Pb6OTe5 (C2/m); GGA-PBE; shortest center-to-vertex distance in the O coordination polyhedron 2.287 angstrom; longest O bond length in the first coordination shell 2.287 angstrom
L12 Pd3Ti (Pm-3m); WC; volume per atom 14.5 Å³ per atom; vs observed: volume 13.94 Å³/atom (diffraction)
27R-SiC (R3m), +1.5% uniaxial strain along [1-100], other dimensions held; GGA-PBE; strain energy 3.464 meV per atom; uniaxial tensile stress (negative in compression) 7.075 GPa
cubic perovskite FeLaO3, P = 2 GPa; LAK; net magnetization 0.95 μB/atom; vs observed: FeLaO3 (orthorhombic perovskite, Pnma) at ambient pressure: saturation moment per atom 0.0088 μB (single crystal, in a saturating field, weak ferromagnetic moment of canted antiferromagnet, bulk)
Si2GeSn (P-4m2), -2.4% biaxial strain in the (001) plane; PET-OMat-S (machine-learned potential); lowest zone-center optical phonon frequency (negative if imaginary) 74.01 cm⁻¹
PtNiGe2 (platinum nickel germanide) (Pmc21), under uniaxial strain of +1% in the [100] direction; GGA-PBE; mean density of states in a window of roughly ±0.2 eV centred on EF 0.286 states/eV per atom; strain energy 0.561 meV per atom; uniaxial tensile stress (negative in compression) 1.236 GPa
BN (P-6m2); DFT-LDA; total energy with respect to the P63/mmc structure -2.14 meV per atom
W5MoN6 (tungsten molybdenum nitride) (P-6m2); PET-OMat-S (machine-learned potential); volume per atom 10.3 Å³ per atom
Ru-Cu-Al compound RuCuAl4 (I422); DFT-LDA; calculated band-gap energy 0.00 eV
Na4Co2O5 (P21/c); r²SCAN; calculated Eg sampled on the k-grid (possibly larger than the full-zone gap, set to 0 when less than 0.1 eV) 0.61 eV
Ti2MoN3 (titanium molybdenum nitride) (I4/mmm), P = 4 GPa; GGA-PBEsol; volume per atom 9.4 Å³ per atom
L12 Ni3Ge (Pm-3m), at 2 GPa; SCAN (remark: doubtful); mean density of states in a window of roughly ±0.2 eV centred on EF 0.489 states/eV per atom